Ti2Cd (I4/mmm) by PBE → cell volume per atom 18.5 Å3/atom [expt.: volume = 18.36 Å³/atom (diffraction)]
Ga2SeS, nanosheet, biaxial in-plane strain ε = +1% by LDA (remark: doubtful) → hole effective mass (harmonic mean over directions) 2.922 mₑ
tetragonal Hf3TiO8 (I-42m, tetragonal), P = 16 GPa by PBEsol → lattice constant a 4.904 Å, cell parameter along the c axis 10.03 Å, density 9.792 g/cm3, mean nearest-neighbour distance 1.954 Å, min. O–1NN distance 1.844 Å, distance from oxygen to the furthest atom in its first coordination sphere 2.120 Å
tetragonal Sr2HfTaO6 (P4/mmm, tetragonal) by PBEsol → cell volume per atom 13.4 Å3/atom
rhombohedral Bi2Se3 by PET-OMAD-S+D3(BJ) (machine-learned potential) → elastic constant C44 38.30 GPa
orthorhombic HfWO5 (Pmn21, orthorhombic), uniaxial ε_[100] = -1.5%, ε_⊥ = 0 by PBEsol → strain energy E_s 3.666 meV/atom, axial stress under uniaxial loading (tensile positive) -5.195 GPa
SnSiC2 (I-42d) by PET-MAD-S 1.6 (machine-learned potential) → bulk elastic modulus 177 GPa
lacunar spinel Mo4AlS8 (F-43m, cubic), P = 4.5 GPa by AM05 (remark: doubtful: the smearing may have much effect on the result) → magnetic moment 0.00 μ_B/atom
orthorhombic KNbO3 (Amm2, orthorhombic) by rSCAN → calculated E_gap 2.48 eV
tetragonal Hg2BeS2Se (I-4m2, tetragonal) by HSE06 → calculated E_gap 1.06 eV
monoclinic Ni4GeSi3 (Pm, monoclinic), +2.25% [001]/[100] shear strain by PBE → mean nearest-neighbour distance 2.304 Å, min. Si–1NN distance 2.274 Å, distance from silicon to the furthest atom in its first coordination sphere 2.762 Å
Ge4ScBi3Te10 (Pm), +1.5% biaxial strain in the (001) plane by r2SCAN → cell volume per atom 33.4 Å3/atom
LiLaCdAs2 (Pmmm) by PET-OMat-S (machine-learned potential) → cell volume per atom 22.2 Å3/atom
monoclinic Fe3NiP4 (Pm, monoclinic), uniaxial strain ∥ [100]: +3% by PBEsol → DOS within ~0.2 eV of E_F 0.489 states/eV per atom, strain energy E_s 11.01 meV/atom, axial stress under uniaxial loading (tensile positive) 10.18 GPa
monoclinic Sc3In3AlN7 (Cm, monoclinic) by PBEsol → cell volume per atom 11.4 Å3/atom
tetragonal Ca2SbF (P4/mmm, tetragonal) by PBEsol (remark: doubtful: the gap is so narrow that the bands may be crossed or inverted) → calculated min. direct gap 0.053 eV
tetragonal MgZnO2 (P4/mmm, tetragonal), uniaxial strain ∥ [100]: -4.5% by HSE06@PBE → calculated E_gap 3.60 eV [expt.: Mg0.5Zn0.5O (alloy): band gap = 4.5 eV (film)]
orthorhombic CuInPI (I212121, orthorhombic), ε_biax = -3% in the (100) plane by PBEsol (remark: doubtful: the gap is so narrow that the bands may be crossed or inverted) → calculated E_gap 0.12 eV
orthorhombic ZrTiN2 (Cmmm, orthorhombic), ε_biax = +0.5% in the (010) plane by LDA → DOS within ~0.4 eV of E_F 0.394 states/eV per atom
cubic perovskite CsCaF3 (Pm-3m, cubic), +3.38% [110]/[001] shear strain by PBEsol → static dielectric constant ε_0 9.6
trigonal Ga5InSb6 (P3m1, trigonal) by LDA → calculated E_gap 0.00 eV
monoclinic Rh3Al4 (Cm, monoclinic) by MACE-MPA-0 (machine-learned potential) → softest optical mode frequency at q = 0 (negative if unstable) 79.55 1/cm
MnZnO3 (R32), -1.5% biaxial strain in the (0001) plane by LDA → electron effective mass m* 2.97 mₑ
alpha-Si3N4, +4.5% [11-20]/[0001] shear strain by PBE → strain energy E_s 8.391 meV/atom, shearing stress 5.568 GPa
hexagonal La5In3 (P63/mcm, hexagonal) by PET-MAD-S 1.6 (machine-learned potential) → softest optical mode frequency at q = 0 (negative if unstable) -32.73 1/cm
cubic Sc2Zn3Sb4 (P-43m, cubic), P = 1 GPa by PET-MAD-S 1.6 (machine-learned potential) → cell volume per atom 28.8 Å3/atom
cubic MnCoS (F-43m, cubic) by PBE → magnetic moment 1.33 μ_B/atom
rhombohedral PbB2SiO6 (R-3, rhombohedral) by SevenNet-0 (machine-learned potential) → softest optical mode frequency at q = 0 (negative if unstable) 84.68 1/cm
GaTe, nanosheet by LDA → hole effective mass (harmonic mean over directions) 2.129 mₑ
trigonal Al3P2Sb (P3m1, trigonal) by PBE → cell volume per atom 23.7 Å3/atom
orthorhombic HfZrMo2Si2 (Pmc21, orthorhombic) by PBEsol → ΔE_f -0.76 eV atom⁻¹
tetragonal Pt5InAs (P4/mmm, tetragonal) by AM05 → ΔE_f -0.35 eV atom⁻¹